Simulation summary

compound & symmetry & functional & volume [A^3/atom] & experimental value \\
\hline
γ-GeTe & No. 62 & DFT-LDA & 26 & GeTe (Fm-3m): volume = 27.27 Å³/atom (diffraction) \\